## Na2RuTeO6 in R3
r²SCAN results
Curie temperature (Tc): 33 K
TMF: 67 K
paramagnetic Curie–Weiss temperature: 67 K
energy width of the spin-wave spectrum: 26 meV

## tetragonal Sr₂MgMoO₆
r²SCAN results
r2SCAN gap without SOC: 2.57 eV
measured: band gap = 2.7 eV (powder, diffuse reflectance)

## Ta₂Nb₂C₃ in C2/m
r²SCAN results
Vzz(Ta): -17.8 ×10²¹ V/m²
tantalum electric field gradient (EFG) asymmetry parameter: 0.08
magnitude of the Ta quadrupole coupling constant: 1364 MHz
highest Ta NQR frequency: 292 MHz
Vzz(Nb): 1.78 ×10²¹ V/m²
niobium electric field gradient (EFG) asymmetry parameter: 0.15

## TaPd₂Cu₂ in C2/m
r²SCAN results
G: 71.8 GPa
E-modulus: 193 GPa
Poisson's ratio ν: 0.34
ρ: 12.4 g cm⁻³
B: 200 GPa
universal anisotropy: 1.3

## LaPd4In2Al in R-3m
r²SCAN results
average volume per atom: 19 Å³/atom

## GdPtBi in F-43m
r²SCAN+rVV10 results
imaginary part of the interband dielectric function at 3 eV: 12
imaginary part of the interband dielectric function at 5 eV: 12

## C₂H₁₀Br₂N₄OS₂ in P2/c
r²SCAN+rVV10 results
elastic constant C11: 44.7 GPa
elastic constant C12: 12.4 GPa
elastic constant C13: 11.6 GPa
elastic constant C22: 14.7 GPa
elastic constant C23: 12.3 GPa
elastic constant C33: 17.8 GPa

## RbSb(PO4)2 in P-3
r²SCAN results
E(VB) − E(VB−1): 0.00 eV

## Ga₂₇As₂₅N₂ in P1
r²SCAN results
m*_DOS (electrons): 0.054 m_0
effective density of states at the conduction band edge at 300 K: 3.1e+17 per cm³
energy separation to the next conduction band: 1.08 eV
effective mass (holes): 0.34 m_0
m*_DOS,h: 0.59 m_0
Nv at 300 K: 1.1e+19 per cm³

## ScAuZn₁₁ in C2/m
r²SCAN results
G: 50.5 GPa
E-modulus: 130 GPa
Poisson's ratio ν: 0.29
ρ: 8.12 g cm⁻³
B: 102 GPa
universal anisotropy: 0.18

## LaMg₃Pt₂ in Immm
r²SCAN results
theoretical band gap: 0.0 eV

## WGeAs in C2/m
r²SCAN results
Vzz(As): 14.2 ×10²¹ V/m²
arsenic electric field gradient (EFG) asymmetry parameter: 0.91
magnitude of the As quadrupole coupling constant: 107 MHz
highest As NQR frequency: 60.5 MHz

## Ti₄TaMn₅ in P4/mmm
r²SCAN results
DOS at the Fermi level (SOC included): 0.72 per eV per atom
SOC-corrected cohesive energy: 4.35 eV/atom

## double perovskite Sm₂NiMnO₆
r²SCAN+U results
bulk-to-shear modulus ratio: 2.13
speed of sound (longitudinal): 6.33 km s⁻¹
vt: 3.40 km s⁻¹
mean acoustic wave velocity: 3.80 km s⁻¹
θ_Debye: 505 K
minimum lattice contribution to the thermal conductivity: 1.5 W m-1 K-1

## CaRh2Al3 in Cmcm
r²SCAN results
ρλ product along the least favorable axis: 25.5 ×10⁻¹⁶ Ω m²

## BaAg₂O₂ in I4₁/amd
r²SCAN results
mh* (ab plane): 1.2 m_0
effective mass of holes in the c direction: 3.4 m_0

## ErW(CN)₈·4H₂O in P4/nmm
HSE06 results
remark: 4f levels left out
theoretical band gap: 2.0 eV

## La2Ru3Ga9 in Cmcm
r²SCAN results
La-5d N(EF) per eV per La atom: 0.70
La-4f N(EF) per eV per La atom: 0.096
Ru-4d N(EF) per eV per Ru atom: 0.77
Ga-4s N(EF) per eV per Ga atom: 0.029
Ga-4p N(EF) per eV per Ga atom: 0.27

## MgNiO2 in P4/mmm
r²SCAN+U results
average QTAIM charge of Mg: 1.75 e
average QTAIM charge of Ni: 1.26 e
average QTAIM charge of O: -1.50 e

## YZr2Ga in Cmcm
r²SCAN results
Y-4d N(EF) per eV per Y atom: 0.70
Zr-4d N(EF) per eV per Zr atom: 1.03
Ga-4s N(EF) per eV per Ga atom: 0.029
Ga-4p N(EF) per eV per Ga atom: 0.66

## AgTi₂Te₄ in P2/m
r²SCAN+rVV10 results
ρλ product along the least favorable axis: 394 ×10⁻¹⁶ Ω m²

## CH3NdO7S in P41
r²SCAN+rVV10 results
elastic constant C11: 95.7 GPa
elastic constant C12: 5.7 GPa
elastic constant C13: 28.5 GPa
elastic constant C33: 103 GPa
elastic constant C44: 29.5 GPa
elastic constant C66: 12.1 GPa

## TeSe in Cmcm
r²SCAN+rVV10 results
ħω_p (intraband, unscreened): 9.10 eV
minimum principal-axis bare plasma energy ħω_p,min: 8.05 eV
lowest volume plasmon energy Ep: 6.03 eV
plasmonic figure of merit −ε′/ε″ at 633 nm: 4.5
solar absorptivity of the opaque material: 7 %
daylight transmission at 10 nm thickness: 22 %

## YNbB₃ in P2₁/m
r²SCAN results
L* value: 76
a* value: -1
CIE b*: 7
C* (CIELAB color): 7

## FeNi₃ in R3̄m
r²SCAN results
K0: 206 GPa

## Mg₂PtCu in Pmmm
r²SCAN results
ρλ product along the least favorable axis: 12.4 ×10⁻¹⁶ Ω m²

## LiAgCuCl₄ in Imma
r²SCAN results
CBM effective mass: 1.40 m_0

## HgSO₄ in Pmn2₁
r²SCAN results
theoretical band gap: 2.0 eV
measured: band gap = 4.13 eV (298 K, UV-Vis-NIR transmittance)

## double perovskite Sr₂CrTaO₆
r²SCAN+U results
K0: 182 GPa

## Tl₃YSc₂Te₆ in C2/m
r²SCAN+rVV10 results
average QTAIM charge of Tl: 0.49 e
average QTAIM charge of Y: 1.84 e
average QTAIM charge of Sc: 1.70 e
average QTAIM charge of Te: -1.12 e

## Na₃Cd₄F₁₂ in Im3̄
r²SCAN results
ratio of absorption cross-section to particle volume for a small sphere suspended in water at wavelengths of 400 to 700 nm: 3.2 μm²/μm³
ratio of absorption cross-section to particle volume for a small sphere suspended in water at wavelengths of 700 to 1350 nm: 6.3 μm²/μm³

## NiCuAs₂ in P3̄m1
r²SCAN results
L* value: 86
a* value: 2
CIE b*: 6
C* (CIELAB color): 6